Calculated properties

Crystal; Space group; System; Functional; Remark; Result; measured
V2Ir3; I4/mmm; -; HSE06; -; formation energy per atom -0.4 eV per atom; -
LiRbNa2S2; P4mm; -; HSE06; -; mean atomic volume 25 Å³ per atom; -
MgK2ZnH5F; I4mm; -; HSE06; -; calculated band gap 2.0 eV; -
Pb3Sn2S2Se3; R3m; (11-20) plane strained biaxially by -0.5%; r²SCAN; without LO-TO splitting; ω_max(Γ) 223 1/cm; -
Fe2Rh4SnPb; Cmmm; -; GGA-PBEsol; -; net spin moment 1.0 μB per atom; -
orthorhombic β-LiAlO2; -; -; HSE06+BSE; -; "lowest direct exciton binding energy 1.194 eV; n at 589 nm including e–h interaction 1.725"; refractive index 1.604 (orthorhombic, at 589 nm, least principal value)
RbKS5; Cm; -; LC-ωPBE; -; calculated direct gap Eg,dir 7.767 eV; -
α-Ge; -; -; HSE06; -; calculated band gap 0.8 eV; -
ScPtCd; I4mm; with the lattice vectors of ScPtAu; HISS; -; "DOS near EF (about ±0.2 eV) 0.193 states/eV per atom; avg. Fermi velocity vF 8.466 10⁵ m/s"; -
Al2SSe2; Cc; -; r²SCAN; -; "frequency of the lowest Γ-point optical mode (negative values denote imaginary frequencies) 73.98 1/cm; one-third of the trace of the high-frequency dielectric tensor 4.987; polarization-averaged long-wavelength refractive index 2.233"; -
NiS; Fm-3m; -; HISS; -; mean atomic volume 13 Å³ per atom; NiS (R3m): volume 13.96 Å³/atom (diffraction)
CsIrTe2; P63/mmc; -; GGA-PBEsol; doubtful; static dielectric constant κ 15; -
CoRh4Al5; P4/m; -; r²SCAN; -; resistivity ρ at 300 K 6 μΩ cm; -
YAsO2F2; P-4m2; -; optB88-vdW; -; mean atomic volume 13 Å³ per atom; -
Rh3NiGa2; P-3m1; -; MN15-L; -; "DOS near EF (about ±0.2 eV) 0.636 states/eV per atom; spin polarisation in the vicinity of the Fermi level -71.25 %; maximum atom-resolved spin moment 1.013 Bohr magnetons"; -
NaNbO2; P63/mmc; -; QSGW; -; calculated band gap 2.7 eV; -
TiHfSb; I4mm; with the lattice vectors of TiNbSb; LDA; -; "DOS near EF (about ±0.2 eV) 0.940 states/eV per atom; avg. Fermi velocity vF 2.632 10⁵ m/s"; -
Y2Cu3Zn; R-3m; -; r2SCAN+SOC; -; formation energy per atom -0.2 eV per atom; -
Mg2AgInSe4; I-42m; -; r2SCAN+D3(BJ); doubtful: it includes the strain energy of another functional's geometry; formation energy per atom -1.0 eV per atom; -
Ba2SrPbPt2O6; Cm; +1.6% biaxial strain in the (010) plane, other dimensions held; HSE06; -; "average nearest-neighbor distance ⟨dNN⟩ 2.210 Å; shortest bond length from O to its first coordination sphere 2.019 Å; longest O–neighbour distance in the first coordination sphere 2.075 Å"; -
TaNb5S6; P-31m; (0001) biaxial strain, ε∥ = +3%, ε⊥ = 0; r2SCAN+SOC; -; "DOS near EF (about ±0.4 eV) 0.637 states/eV per atom; strain energy per atom 32.52 meV/atom; average in-plane normal stress (+ tensile, − compressive) 10.54 GPa"; -
Ta3V2W; Cmmm; -; r²SCAN; -; "crystal density 14.21 g/cm³; average nearest-neighbor distance ⟨dNN⟩ 2.721 Å; unit-cell parameter a 4.493 Å; cell parameter along the b axis 13.54 Å; lattice parameter c 3.183 Å; ⟨dNN⟩ (V site, 8-fold coordination) 2.754 Å"; -
SnGe7Si4; P1; -; BEEF-vdW; -; calculated direct gap Eg,dir 0.360 eV; -
Zr4Al5B3; P-6m2; -; GGA-PBEsol; -; K0 140 GPa; -
Au5Ag; Cmmm; -0.5% uniaxial strain parallel to [010]; PET-OMAD-S (machine-learned potential); -; frequency of the lowest Γ-point optical mode (negative values denote imaginary frequencies) 69.67 1/cm; -
VTaC2; P4mm; -; PET-OMAD-S (machine-learned potential); -; mean atomic volume 10 Å³ per atom; -
RbKTe5; Cm; -; PET-OMat-S (machine-learned potential); -; formation energy per atom -0.5 eV per atom; -
SrMg2Sn2; I4/mmm; -; rev-vdW-DF2; -; mean atomic volume 29 Å³ per atom; -
ScAl3N4; R3m; -; GGA-PBEsol; without LO-TO splitting; ω_max(Γ) 805 1/cm; -
AgAlS2; P-4m2; under an applied pressure of 0.5 GPa; r²SCAN; -; "unit-cell parameter a 3.720 Å; lattice parameter c 6.081 Å; crystal density 3.926 g/cm³; average nearest-neighbor distance ⟨dNN⟩ 2.339 Å; shortest bond length from S to its first coordination sphere 2.269 Å; longest S–neighbour distance in the first coordination sphere 2.548 Å"; AgAlS2 (chalcopyrite, I-42d) at ambient pressure: density 3.94 g/cm³
ordered Mg0.5Hg0.5O; R-3m; +2.4% uniaxial strain parallel to [0001]; mBJ; -; calculated band gap 2.8 eV; -
Ga3NAs2; I-4m2; +0.5% biaxial strain in the (001) plane; HSE06; -; calculated direct gap Eg,dir 0.304 eV; -